Calculated properties

PBE+U predicts that BaNb<sub>4</sub>V<sub>2</sub>O<sub>16</sub> (Amm2, no. 38) has a unit-cell parameter a of 3.829 Å, a unit-cell edge length b of 10.38 Å and a lattice parameter c of 15.35 Å.
PBE predicts that AuCuSn<sub>2</sub> (P-3m1, no. 164) has a unit-cell parameter a of 4.309 Å, a lattice parameter c of 5.335 Å, a ρ of 9.635 g/cc and an avg. NN distance r<sub>NN</sub> of 2.719 Å. Experimentally, AuCuSn2 (P-3m1) has a = 4.26, c = 5.269 Å (single crystal, X-ray diffraction).